TiO2 (space group Pnma), (010) surface, 5.7 Å film by PBE => calculated bandgap 3.41 eV; vs experiment: bulk TiO2 (phase not stated): band gap 3.03 eV (0 K, direct)
α-tin(111) surface, H-passivated thin film, t = 15.1 Å by PBE+D3(BJ) => calculated bandgap 0.00 eV; vs experiment: bulk Sn (Fd-3m): band gap 0 eV (at an unstated temperature)
ScNi6C2TeS (space group Pm) by PBEsol => calculated bandgap 0.00 eV
Ca4HfZr3S12 (space group Pm) by HSE06@PBE => calculated bandgap 1.49 eV
BiSbS2I2 (space group Pmn2_1), two-dimensional structure, 1-layer by HSE06 => calculated bandgap 2.40 eV
ZnGeCl6, sheet by PBEsol => calculated bandgap 2.50 eV
rock-salt hafnium carbide(001) surface, t_film = 4.6 Å by WC => calculated bandgap 0.00 eV
CsKGe2I6 (space group R3m) by WC => calculated bandgap 1.00 eV